crystal, symmetry, system, functional, computed bandgap [eV], observed
orthorhombic LiCsSO4, Pnma, -, DFT-HSE06, 7.0, -
orthorhombic Rb4GeP4Se12, Pca2_1, on the r2SCAN+rVV10 structure, r2SCANh, 2.2, Rb4GeP4Se12 (orthorhombic): band gap 2.0 eV
rhombohedral perovskite CsGeI3, -, on the r2SCAN+rVV10 structure, HISS, 1.3, band gap 1.6 eV
α-ThSi2-type LaSi2, I4_1/amd, -, DFT (LDA), 0.0, "band gap 0 eV (tetragonal, a metal, no gap)"
zinc blende MgS, -, on the r2SCAN structure, G₀W₀@HSE06, 5.7, -
alpha-As2Te3, C2/m, -, MS2, 0.5, band gap 1.0 eV (298 K)
monoclinic Re4Si7, Cm, on the HSE06 structure, G₀W₀@HSE06, 0.2, "ReSi1.75 (alloy, triclinic, P1): band gap 0.12 eV (298 K, indirect, optical measurements)"
orthorhombic Ca10Ge16B6O51, Pba2, on the r2SCAN structure, "G₀W₀@r2SCAN, plus r2SCAN's shift by spin-orbit coupling", 6.1, -
Y2Mo4O15, P21/c, on the r2SCAN structure, "G₀W₀@r2SCAN, plus r2SCAN's shift by spin-orbit coupling", 5.8, "band gap 3.5 eV (monoclinic, powder, UV-vis diffuse reflectance)"
russellite WBi2O6, -, on the r2SCAN structure, PBE0, 4.1, -
CaFe2O4-type In2SrO4, -, on the r2SCAN structure, G₀W₀@r2SCAN, 3.9, band gap 3.6 eV (tunnel structure)
tetragonal PbTl4Te3, I4/mcm, -, r2SCAN0, 1.2, "band gap 0.19 eV (tetragonal, single crystal, ellipsometry / UV-vis diffuse reflectance)"